Simulation summary

| Formula | Space group | Theory | Average volume per atom [Å³ per atom] | lab value |
|---|---|---|---|---|
| Mo2GeB2 | Pmmn, #59 | r2SCAN | 11.2 | - |
| Rh6Pt3Sn | R-3m, #166 | r2SCAN | 14.8 | - |
| VTcC | Pca2_1, #29 | r2SCAN | 11.2 | - |
| Ca3SnO | P6_3/mmc, #194 | HSE06 | 23.3 | Ca3SnO (Pm-3m): volume = 22.59 Å³/atom (diffraction) |
| gallium(III) selenide | P6_1, #169 | r2SCAN | 25.4 | Ga2Se3 (Cc): volume = 24.56 Å³/atom (diffraction) |
| BaZnSe2 | Pnma, #62 | r2SCAN | 28.3 | - |
| Be5Al6Si5As16 | P-4, #81 | HSE06 | 20.4 | - |
| ramsdellite titanium dioxide | Pnma, #62 | r2SCAN+U | 11.4 | volume = 11.43 Å³/atom (diffraction) |
| AlSi2P | R3m, #160 | r2SCAN+rVV10 | 20.4 | - |
| Na2V2As2O | I4/mmm, #139 | r2SCAN | 17.2 | - |
| Pb4Ir4O13 | F-43m | r2SCAN | 12.9 | - |
| ScCo2As | Fm-3m, #225 | r2SCAN | 13.1 | - |
| Pt2ZnAl | I4/mmm, #139 | r2SCAN | 14.2 | - |
| Ti6Re2Os3Hg5 | P4/mmm | r2SCAN+rVV10 | 17.4 | - |
| Ba8Nb8C7N8 | P-4m2, #115 | r2SCAN | 18.1 | - |
| Mg2AlO2N | I4/mmm, #139 | r2SCAN | 8.9 | - |